First-principles data

Task: estimate the HSE06 result for tetragonal Mn₂InAl [P4/mmm, #123] (remark: doubtful; without LO-TO splitting).
Answer: ω_max(Γ) 245 cm-1

Task: estimate the HISS result for orthorhombic ruthenium diboride (under +2.25% shear between [001] and [100]).
Answer: theoretical bandgap energy 0.0 eV
Experimentally, unstrained RuB2 (orthorhombic layered, puckered boron honeycomb, Pmmn) has a band gap of 0 eV (metallic, no gap).

Task: estimate the optB86b-vdW result for trigonal SnInBiSe [P3m1, #156].
Answer: atomic volume 33 Å³ per atom

Task: estimate the HISS result for orthorhombic NbTaMo₄ [Cmmm, #65].
Answer: atomic volume 16 Å³ per atom

Task: estimate the HSE06 result for 2H-carborundum (+1.6% (112̄0) biaxial strain).
Answer: theoretical bandgap energy 3.2 eV
In experiments on unstrained SiC (2H, P63mc), the band gap is 3.2 eV.

Task: estimate the PBEsol result for coloradoite (mercury(II) telluride) (at a pressure of 1 GPa).
Answer: atomic volume 34 Å³ per atom
In experiments on HgTe (F-43m) at ambient pressure, the volume is 33.50 Å³/atom (diffraction).

Task: estimate the evGW@r2SCAN result for monoclinic ZnH₄O₂Br₂ [C2/m, #12].
Answer: theoretical bandgap energy 6.9 eV

Q: What does r2SCAN+rVV10 give for orthorhombic germanous oxide [Imm2, #44] (at a pressure of 2 GPa)?
A: The lowest q = 0 optical phonon frequency ν_opt (minus sign if imaginary) is 132.8 cm-1.

Q: What does LC-ωPBE give for monoclinic antimony(III) selenide [P2₁/m, #11] (remark: doubtful)?
A: The theoretical direct gap E_g,dir is 3.847 eV.
Experiment gives Sb2Se3 (orthorhombic, Pnma) a smallest direct gap of 1.17 eV (298 K).

Q: What does N12 give for Pb5SSe3Te [R3m] (remark: doubtful)?
A: The direction-averaged hole mass m_h (harmonic mean) is 0.146 m_e.

Task: estimate the HISS+SOC result for monoclinic SrCa₄CdTe₆ [C2/m, #12].
Answer: theoretical bandgap energy 2.2 eV

Task: estimate the r2SCAN result for monoclinic Cd₅ZnSeS₃Te₂ [Cm, #8] (-3% (010) biaxial strain).
Answer: atomic volume 27 Å³ per atom

Task: estimate the HSE06 result for ScCo2BSi [Fmm2].
Answer: density of states within about 0.4 eV of the Fermi energy 0.255 states/eV per atom

Q: What does HSE06 give for CGe2Si5 [I-42m]?
A: The atomic volume is 18 Å³ per atom.

Task: estimate the r2SCAN+SOC result for trigonal MgLuCuP₂ [P3m1, #156] (remark: doubtful: it includes the strain energy of another functional's geometry).
Answer: ΔH_f -1.0 eV/atom

Task: estimate the r2SCAN result for InN [F-43m].
Answer: atomic volume 16 Å³ per atom
Measurements on InN (P63mc) find a volume of 15.39 Å³/atom (diffraction).